With PBEsol, we obtain for CsO4Br (F-43m) a volume of 22.3 Å3/atom. As measured, CsO4Br (I41/amd) has a volume of 20.42 Å³/atom (diffraction).
Calculations on Y2CrN (R-3m) (-1.5% biaxial strain in the (0001) plane) with HSE12s yield a volume of 20.6 Å3/atom.
With MACE-MPA-0+D3(BJ) (machine-learned potential), we obtain for MgZnHfTiN4 (P2/m) (-1.2% biaxial strain in the (001) plane) a volume of 10.1 Å3/atom.
Calculations on Ni2In-type Fe2Ge with PBEsol yield a volume of 11.6 Å3/atom.
Calculations on Cs2Te5 (C2/m) with LDA yield a volume of 38.2 Å3/atom.
Calculations on Y2PdCuAl4 (Amm2) with PBEsol yield a volume of 18.1 Å3/atom.
Calculations on NbV2C (Cmcm) with PET-MAD-S 1.6 (machine-learned potential) yield a volume of 11.9 Å3/atom.
Calculations on TaVMoRu (P4mm) with MACE-MPA-0 (machine-learned potential) yield a volume of 15.3 Å3/atom.
Calculations on CaZr2Ir2 (I4/mmm) (-3% biaxial strain in the (001) plane) with rev-vdW-DF2 yield a volume of 21.8 Å3/atom.
Calculations on Ta2Al (P63/mmc) with SCAN+rVV10 yield a volume of 16.6 Å3/atom.
With PET-OMat-S (machine-learned potential), we obtain for Ba2HfPtO6 (Fm-3m) a volume of 14.1 Å3/atom.
With r2SCAN, we obtain for LaSc3 (P-6m2) a volume of 27.7 Å3/atom.